Computed values

Pt10Tl2AsP (Pmmm); PET-OMAD-S (machine-learned potential); heat of formation: -0.19 eV/atom
Al4PAs2Sb (Pmm2); MACE-MPA-0 (machine-learned potential); heat of formation: -0.41 eV/atom
YNi2P2C (I4/mmm); PET-OMat-S (machine-learned potential); heat of formation: -0.62 eV/atom
Au2PdSn (Fm-3m); PBEsol; heat of formation: -0.16 eV/atom
Nb2Ir3Co3 (P-4m2); MACE-MPA-0 (machine-learned potential); heat of formation: -0.36 eV/atom
Ba2BiTaO6 (C2/m); PBEsol; heat of formation: -2.63 eV/atom
SnGe2SiO8 (Cmmm); SCAN (remark: doubtful: it includes the strain energy of another functional's geometry); heat of formation: -2.09 eV/atom
KGaSe2 (I-42d); PBEsol+D3 (remark: doubtful: it includes the strain energy of another functional's geometry); heat of formation: -0.95 eV/atom
SrBi2SnO6 (R32); MACE-MPA-0 (machine-learned potential); heat of formation: -1.65 eV/atom
AuBi2 (P6/mmm); SevenNet-l3i5 (machine-learned potential); heat of formation: 0.19 eV/atom
RuCoTiSi6 (Imm2); r2SCAN (remark: doubtful: it includes the strain energy of another functional's geometry); heat of formation: -0.38 eV/atom
K2YAgBr6 (Fm-3m); r²SCAN+rVV10 (remark: doubtful: it includes the strain energy of another functional's geometry); heat of formation: -1.88 eV/atom
NiAs-type NiTe (P63/mmc); PBE (remark: doubtful: it includes the strain energy of another functional's geometry); heat of formation: -0.01 eV/atom [experiment: formation enthalpy = -38 kJ/mol (298 K)]
SiO2 (P6222); MS2 (remark: doubtful: it includes the strain energy of another functional's geometry); heat of formation: -2.68 eV/atom [experiment: SiO2 (phase not stated): formation enthalpy = -910.9 kJ/mol (298 K)]
Zr4Nb2C3N3 (P-3m1), P-3m1 order with 33% unlike pairs; WC (remark: doubtful: it includes the strain energy of another functional's geometry); heat of formation: -1.44 eV/atom
GeSi5 (P3m1); LDA; heat of formation: 0.01 eV/atom
PbC (R-3m); PBEsol; heat of formation: 1.00 eV/atom
MoNb2N3 (P-3m1); PET-OMat-S (machine-learned potential); heat of formation: -0.64 eV/atom
RuCoSi (Pm); PBEsol; heat of formation: -0.46 eV/atom
TiSiC2 (P3m1); WC (remark: doubtful: it includes the strain energy of another functional's geometry); heat of formation: -0.12 eV/atom
Al2PAs (R3m); PBE; heat of formation: -0.55 eV/atom
In2AlP2As (I-4m2); LDA; heat of formation: -0.33 eV/atom
GaB5N4P2 (P3m1); PET-OMat-S (machine-learned potential) (remark: doubtful: it includes the strain energy of another functional's geometry); heat of formation: 0.12 eV/atom
Hf4S5SeTe2 (P3m1); LDA (remark: doubtful: it includes the strain energy of another functional's geometry); heat of formation: -1.24 eV/atom
AuGaS3 (Cc); PET-MAD-S 1.6 (machine-learned potential); heat of formation: -0.30 eV/atom
cubic HfO2 (Fm-3m); LDA; heat of formation: -4.00 eV/atom [experiment: HfO2 (P21/c): formation enthalpy = -3.955 eV/atom (298 K, Barin thermochemical tables)]
K2AgGaF6 (Fm-3m); SCAN (remark: doubtful: it includes the strain energy of another functional's geometry); heat of formation: -2.66 eV/atom
Ta2ZnSn (Pmmm); PBE; heat of formation: 0.16 eV/atom
RuCo2NiSi8 (Cm); SevenNet-0 (machine-learned potential) (remark: doubtful: it relaxed to a cell whose proportions differ from the given one's by over 8%); heat of formation: -0.45 eV/atom
KCrBi2O7 (C2); r2SCAN (remark: doubtful: it includes the strain energy of another functional's geometry); heat of formation: -1.27 eV/atom
NbWV2Si4 (Pmm2); PBEsol; heat of formation: -0.32 eV/atom
CrMnIr2B2 (Amm2); PBE; heat of formation: -0.31 eV/atom